Ag2Mo2O7 (P-1) / r2SCANh / volume: 13 Å³/atom [experiment: volume 13.37 Å³/atom (diffraction)]
LuB3O6 (R3) / r²SCAN / shear modulus: 85 GPa / Young's modulus: 222 GPa
CsCr5Se8 (C2/m) / r²SCAN / density: 5.36 g/cm³ / cohesive energy: 3.67 eV/atom
Mn3InO4 (P-43m) / r²SCAN / largest atomic moment: 3.97 μB / magnetisation: 0.00 T / size of the spin polarisation at Fermi level: 0.0 % / lead of parallel spins over the best other order: -173 meV per magnetic atom
ErNi4As2 (P42/mnm) / r²SCAN / formation energy: -0.7 eV/atom
GaIrI6 (F222) / r2SCAN+D4 / density: 6.13 g/cm³ / energy above competing phases: 42 meV/atom
Hg3ZnTe4 (I-42m) / r2SCAN+rVV10 / bulk modulus: 45 GPa
BaNiF6 (barium hexafluoronickelate(IV)) (R-3) / a learned potential, on a structure that the potential relaxed and DFT didn't / volume by a learned potential, on a structure that it relaxed and DFT didn't: 13.42 Å³ per atom / formation energy by a learned potential, on a structure that it relaxed and DFT didn't: -2.588 eV per atom / energy above rivals by a learned potential, on a structure that it relaxed and DFT didn't: 32 meV per atom
Li3SbSe3 (P63) / GGA-PBE / volume: 28 Å³/atom
NaPt2Al (P63/mmc) / r²SCAN / magnetic moment: 0.0 μB/atom
AlCl2F (Cmc21) / optB86b-vdW / calculated least direct gap: 5.10 eV
FeS2 (iron disulfide) (R-3m), without spin polarization / GGA-PBE / density: 4.42 g/cm³ / cohesive energy: 3.98 eV/atom [experiment: FeS2 (pyrite, Pa-3): cohesive energy 3.92 eV per atom; FeS2 (α): density 4.9 g/cm³]
Sr8Mn2FeN8 (C2/m) / r²SCAN / largest atomic moment: 2.50 μB / magnetisation: 0.00 T / size of the spin polarisation at Fermi level: 0.0 % / lead of parallel spins over the best other order: -4 meV per magnetic atom
NaInAl2S4 (P4/mcc) / r2SCAN+rVV10 / formation energy: -1.2 eV/atom
Ta2SiO7 (F222) / GGA-PBE / calculated least direct gap: 3.15 eV
LiInO2 (lithium indium oxide) (Fd-3m) / r²SCAN / density: 5.79 g/cm³ / energy above competing phases: 24 meV/atom / cohesive energy: 4.34 eV/atom
CaEu4Br4F6 (I4/mmm), gap: HSE06, wavelength: 589, thickness: 500 / an independent-particle absorption spectrum (r2SCAN, shifted to HSE06's gap) / Abbe number: 26.1
Mn2S3 (manganese(III) sulfide) (R-3c) / r²SCAN / largest atomic moment: 3.83 μB / magnetisation: 1.03 T / size of the spin polarisation at Fermi level: 100 % / lead of parallel spins over the best other order: 21 meV per magnetic atom
FrCsSe2 (P63/mmc) / r²SCAN / density: 4.73 g/cm³ / energy above competing phases: -2 meV/atom
CoRh (P-6m2) / r²SCAN / magnetic moment: 1.4 μB/atom
KPbBiCl6 (F-43m) / r2SCAN+rVV10 / calculated band gap: 2.0 eV
Li2MgMn3O8 (R-3m) / r²SCAN / magnetic moment: 0.0 μB/atom [experiment: Li2MgMn3O8 (P4332): net moment 0.643 μB/atom (roughly, at 1.8 K, by magnetisation measurements, on a polycrystal)]
HgIF (P4/nmm) / r2SCAN+D3 / formation energy: -0.9 eV/atom
Ti3Pt3Sn2Ge (P3m1) / r²SCAN / formation energy: -0.9 eV/atom
PuRu2Si2 (I4/mmm) / GGA-PBE / volume: 17 Å³/atom
BaCrS2 (P4/nmm) / HSE / calculated least direct gap: 1.10 eV
Li2MnGe (Fm-3m) / GGA-PBE / largest atomic moment: 3.88 μB / magnetisation: 0.86 T / size of the spin polarisation at Fermi level: 35 % / lead of parallel spins over the best other order: 0.0 meV per magnetic atom
CdMn3S4 (Pmn21) / r²SCAN / gain of the lowest order found, collinear or not, over the try's own: 13.9 meV per magnetic atom / gain of a non-collinear order with the crystal held: 11.5 meV per magnetic atom / angle between the nearest spins that lie on no one line: 122 ° / gain of a non-collinear order over the lowest collinear one: 10.5 meV per magnetic atom / gain of a non-coplanar order over the lowest flat or collinear one: 0.0 meV per magnetic atom / lead of the lowest order, collinear or not, over parallel spins: 135 meV per magnetic atom
CsBaAs2P5 (P21/m) / HSE / calculated least direct gap: 2.22 eV
K5Mo11O31 (P2) / r2SCAN+U / formation energy: -2.0 eV/atom
RbInBr2 (Pnma) / r2SCAN+rVV10 / formation energy: -1.3 eV/atom
MnP2O6 (manganese(II) metaphosphate) (C2/c) / r2SCAN+U / density: 3.24 g/cm³ [experiment: MnP2O6 (amorphous): density 2.92 g/cm³ (melt-quenched glass)]